DFT results

## ReO3-type AlF3, started as Pm-3m
PBE results
average volume per atom: 12 Å³/atom
measured: AlF3 (R-3c): volume 10.92 Å³/atom (diffraction)

## Ni2GeSi (Pmm2), +2% biaxial strain in the (001) plane
PET-OMat-S (machine-learned potential) results
average volume per atom: 13 Å³/atom

## EuTe (Fm-3m)
PBEsol results
average volume per atom: 32 Å³/atom
measured: volume 35.68 Å³/atom (diffraction)

## tetragonal Hf2O8TiZr (P-42m)
PET-OMat-S (machine-learned potential) results
average volume per atom: 11 Å³/atom